compound; symmetry; system; theory; average volume per atom [A^3/atom]; experiment
Mn2Fe2Ni; I4mm; +1% uniaxial strain along [001]; SevenNet-0 (machine-learned potential); 11.0; -
monoclinic CaBa4Se3S2; Cm; -; DFT-PBEsol; 31.9; -
Ruddlesden-Popper Ba2ZrO4; I4/mmm; at p = 9 GPa; DFT (LDA); 15.3; Ba2ZrO4 (I4/mmm) at ambient pressure: volume 17.16 Å³/atom (diffraction)
L12 Ni3Fe; Pm-3m; +2.4% (001) biaxial strain; DFT-HSE06; 11.5; unstrained Ni3Fe (Pm-3m): volume 11.14 Å³/atom (diffraction)
cubic Y3SnC (yttrium tin carbide); Pm-3m; -; optB88-vdW; 23.5; -
cubic ordered Sn0.125Si0.375Ge0.5; P-43m; -; DFT (LDA); 22.7; -
monoclinic InGaAlVAs4; Pm; [100] axis strained uniaxially by +0.8%; DFT-r2SCAN; 24.4; -
rhombohedral MgHg2Zn2S5 (magnesium mercury zinc sulfide); R3m; -; vdW-DF; 24.8; -
orthorhombic CsAu2F3 (cesium gold fluoride); Immm; -; DFT-r2SCAN; 21.0; -
tetragonal Hf2GaSb3 (hafnium gallium antimonide); P-4m2; at p = 4.5 GPa; HISS; 21.0; -
Ga2Zn; C2/m; -; DFT-HSE06; 17.3; -
monoclinic K3BP2; C2/c; -; DFT-r2SCAN; 29.0; volume 29.20 Å³/atom (diffraction)
tetragonal Zr-V-W compound ZrVW2; P4/mmm; -; DFT-HSE06; 16.5; -
trigonal Ta2CB; P-3m1; -; DFT (LDA); 12.0; -
HfSHBr; R3m; -; MACE-MPA-0+D3(BJ) (machine-learned potential); 18.0; -
tetragonal SrAcAlO4 (strontium actinium aluminum oxide); I4mm; -; DFT-r2SCAN; 13.3; -
orthorhombic ZnHg3Se2Te2; Cmm2; -; revM06; 30.6; -
monoclinic Fe2NiB2 (iron nickel boride); P2/m; -; DFT-r2SCAN; 8.8; -
orthorhombic Ga4AlP4Sb; Imm2; -; GFN1-xTB (tight binding); 23.1; -
monoclinic Cs2SiS3; C2/m; -; DFT (LDA); 30.4; -
orthorhombic ordered Ge0.5Si4.5C; Pmm2; [100] axis strained uniaxially by +1.6%; DFT-PBEsol; 16.5; -
VPt; P4/mmm; -; DFT-r2SCAN; 14.0; volume 14.08 Å³/atom (diffraction)
tetragonal Sr-Ta-Pt compound SrTa2Pt2; I4/mmm; -; PET-OMat-S (machine-learned potential); 22.4; -
SnBiSe3; R-3; -; PET-OMat-S+D3(BJ) (machine-learned potential); 28.6; -
TaCuPtPd; I-4m2; -; DFT-r2SCAN; 14.7; -
elpasolite Cs2LiYCl6; Fm-3m; -; DFT-PBEsol; 27.8; volume 28.82 Å³/atom (diffraction)
MgZnSe2; Pna21; -; DFT (LDA); 23.5; -
orthorhombic BaCaGa4O8 (barium calcium gallium oxide); Imm2; at p = 5 GPa; DFT-PBEsol; 13.1; BaCaGa4O8 (Imm2) at ambient pressure: volume 14.01 Å³/atom (293 K, diffraction)
orthorhombic HfNbCSi; Pmn2_1; -; PET-MAD-S 1.6 (machine-learned potential); 15.1; -
rhombohedral SnTe2 (tin telluride); R-3m; -; r2SCAN+D3(BJ); 31.8; -
tetragonal La-Au-Ga compound LaAuGa6; P4/mmm; at p = 15 GPa; HSE12s; 17.4; -
cubic Cu3PSe4; P-43m; -; HISS; 20.6; Cu3PSe4 (Pmn21): volume 20.39 Å³/atom (diffraction)